Computed values

CaH4O2Br2 (C2/m) / AM05 / volume 19.1 Å³/atom
MgPbSn2Te4 (P2/m) / DFT-PBEsol / volume 30.5 Å³/atom
HfTa$_{5}$Ti$_{2}$ (I4/mmm, No. 139) / DFT-HSE06 / volume 18.3 Å³/atom
Zn$_{4}$HgSe$_{2}$Te$_{3}$ (R3m, No. 160), +2.4% uniaxial strain parallel to [11$\bar{2}$0] / Hartree-Fock / volume 30.8 Å³/atom
Zn$_{4}$S$_{2}$SeTe (Amm2, No. 38) / r²SCAN+rVV10 / volume 22.2 Å³/atom
SnHfS$_{4}$ (P3m1, No. 156), +3% uniaxial strain parallel to [1$\bar{1}$00] / r²SCAN+D3(BJ) / volume 23.2 Å³/atom
TiHfN$_{2}$O (I4mm, No. 107), -1.6% isotropic strain within the (110) plane / BLYP+U / volume 16.1 Å³/atom
NbMnLaO$_{6}$ (P312, No. 149) / MS0 / volume 13.1 Å³/atom
germanium monohydride (R$\bar{3}$m, No. 166) / r²SCAN+D3(BJ) / volume 16.4 Å³/atom
Ga$_{5}$In$_{2}$Sb$_{7}$ (R3m, No. 160) / DFT-r2SCAN / volume 30.7 Å³/atom
MoV$_{5}$ (P$\bar{3}$m1, No. 164), +1.2% isotropic strain within the (0001) plane / HISS (remark: doubtful: it relaxed to a cell whose proportions differ from the given one's by over 8%) / volume 13.4 Å³/atom
Cd$_{3}$MgTe$_{2}$SSe (Pm, No. 6) / DFT-PBEsol / volume 29.6 Å³/atom
Al$_{2}$PSb (P3m1, No. 156), +2% isotropic strain within the (0001) plane / SCAN0 / volume 25.1 Å³/atom
hafnium zirconate (Cmmm, No. 65), pressure: 12 GPa / DFT (LDA) / volume 11.7 Å³/atom
GaAl2PSb2 (P3m1) / DFT-r2SCAN / volume 26.3 Å³/atom
Pt$_{3}$Cu (P4/mmm, No. 123) / SCAN+rVV10 / volume 13.9 Å³/atom
TaMoNb4W6 (I4/mmm) / TPSS / volume 16.6 Å³/atom
MgV2O6 (C2/m) / DFT-r2SCAN (remark: doubtful: this method may have relaxed the cell to another structure than the given one) / volume 13.0 Å³/atom [observed: volume = 11.28 Å³/atom (diffraction)]
TlCs$_{3}$F$_{4}$ (R3m, No. 160), -1% isotropic strain within the (0001) plane / DFT-r2SCAN / volume 26.1 Å³/atom
divanadium hydride (C222, No. 21) / SCAN / volume 9.6 Å³/atom
CdSnSeTe (P4mm, No. 99) / DFT-r2SCAN / volume 28.3 Å³/atom
rock-salt gallium mononitride (Fm$\bar{3}$m, No. 225), +1.5% isotropic strain within the (110) plane / DFT-r2SCAN / volume 9.6 Å³/atom [observed: unstrained GaN (P63mc): volume = 11.52 Å³/atom (diffraction)]
K2Li4BiAs (Pmm2) / rVV10 / volume 26.3 Å³/atom
HfTiSi2O8 (C222), -0.75% uniaxial strain along [010] / DFT-PBEsol / volume 10.6 Å³/atom